DFT results

Ni (nickel), thin (0001)-oriented layer, about 8 Å thick, with Pd for the outermost Ni | PBE | WF: 5.1 eV
gallium aluminum arsenide (GaAl2As3) (Imm2, no. 44) | PW91 (remark: doubtful: it includes the strain energy of another functional's geometry) | heat of formation: -0.5 eV atom⁻¹
InGaAlBSb4 (Cm), (010) surface, 10.7 Å film | LDA | ionization energy: 4.9 eV
titanium chromium carbide (TiCrC2) (R-3m, no. 166), (10-10) slab, 5.1 Å film | PBEsol (remark: doubtful) | WF: 4.4 eV
sodium zinc oxide (Na2Zn2O3) (P43212, no. 96) | r2SCAN | a-axis length: 6.162 angstrom | unit-cell parameter c: 9.359 angstrom
GeSb2Te4 (GST124) (R3m, no. 160), two-dimensional crystal, 1 layer | rev-vdW-DF2 | CBM effective mass: 0.10 m0
In2Sb2SeTe5, two-dimensional crystal | PBEsol | heat of formation: -0.2 eV atom⁻¹
graphite (carbon) (P63/mmc, no. 194), two-dimensional crystal, 4 layers | r2SCAN+rVV10 | WF: 4.3 eV; vs measured: C (graphene, P63/mmc): work function 4.6 eV (monolayer)
NiAs, (10-10) film, about 9 Å thick | PBEsol | calculated bandgap: 0.0 eV
MgGeN2 (magnesium germanium nitride) (P3m1, no. 156), (11-20) slab, 9.6 Å film | PBE+D3 | calculated bandgap: 0.9 eV; vs measured: MgGeN2 (Pna21): band gap 4.28 eV (film, optical transmittance)
GdN (gadolinium nitride) (Fm-3m, no. 225), (001) slab, 15.0 Å film | PBE | magnetic moment: 3.5 μ_B/atom
double perovskite Ba2NbO6Sc, titanium-on-niobium substitution, 1 in 4 | PBE (remark: doubtful) | total spin magnetic moment of the cell: 0.311 Bohr magnetons | highest spin moment of any atom: 0.024 Bohr magnetons
B2NP (R3m, no. 160), (11-20) slab, 5.8 Å film | vdW-DF | calculated bandgap: 1.3 eV
CNNbZr (P4/mmm, no. 123), vanadium-on-zirconium substitution, 25% V | r2SCAN (remark: doubtful) | total spin magnetic moment of the cell: 1.129 Bohr magnetons | highest spin moment of any atom: 1.264 Bohr magnetons
rubidium copper sulfide (RbCu3S2) (C2/m, no. 12) | PBEsol (remark: doubtful) | reciprocal of the direction-averaged inverse hole effective mass: 0.662 m0
ZrTi2N3 (P-3m1) | r2SCAN | D(E) averaged from about 0.4 eV below to about 0.4 eV above E_F: 0.378 states/eV per atom
dhcp Co (P63/mmc), (0001) surface, 6.0 Å film | PBE | magnetic moment: 1.7 μ_B/atom
BNbO4 (I41/amd, no. 141), (110) slab, 6.7 Å film | PBE | mean NN distance: 1.579 angstrom | z_max − z_min of the slab's atomic positions: 6.212 angstrom | minimum interatomic distance: 1.470 angstrom
MoS3Te3W2, two-dimensional crystal | optB86b-vdW (remark: doubtful) | EA: 4.7 eV
L10 PdPt (P4/mmm, no. 123), neutral platinum on the palladium site, 32-atom cell | r2SCAN (remark: doubtful) | D(E) averaged from about 0.4 eV below to about 0.4 eV above E_F: 1.469 states/eV per atom
Mg3SSe2 (P-3m1), Al substituting for Mg (next to 6 Se), 16.7% Al | r2SCAN+D4 (remark: doubtful) | total spin magnetic moment of the cell: 0.344 Bohr magnetons | highest spin moment of any atom: 0.088 Bohr magnetons
VReSi4, (100) film, about 8 Å thick ({001} on the underlying tetragonal axes), with Sn for the outermost Si | vdW-DF-cx | D(E) averaged from about 0.2 eV below to about 0.2 eV above E_F: 0.663 states/eV per atom
perovskite sodium antimonate, (100) slab, 11.0 Å film | r2SCAN | EA: 5.0 eV
Nb2O3PdS3 (Cm, no. 8), two-dimensional crystal, 2 layers | r2SCAN (remark: doubtful) | WF: 5.5 eV